First-principles data

* monoclinic Mo₂W₂S₃Se₅ (Cm, #8): GFN1-xTB (tight binding) electron effective mass 0.80 m₀
* rock-salt AlN, (111)-plane biaxial strain: +1.6%: DFT (r2SCAN) (remark: without LO-TO splitting) highest-frequency Γ mode without LO–TO splitting 440 1/cm; vs experiment: AlN (F-43m): highest zone-centre phonon 646 cm⁻¹ (film, infrared spectroscopic ellipsometry)
* CuSr₂O₂I₂, two-dimensional (2D) nanosheet, in-plane ε_xx = ε_yy = +0.5%: DFT-PBEsol computed E_gap 0.00 eV
* wurtzite ZnS (P63mc): DFT (r2SCAN) mean atomic volume 19.6 Å^3/atom; vs experiment: volume 19.81 Å³/atom (diffraction)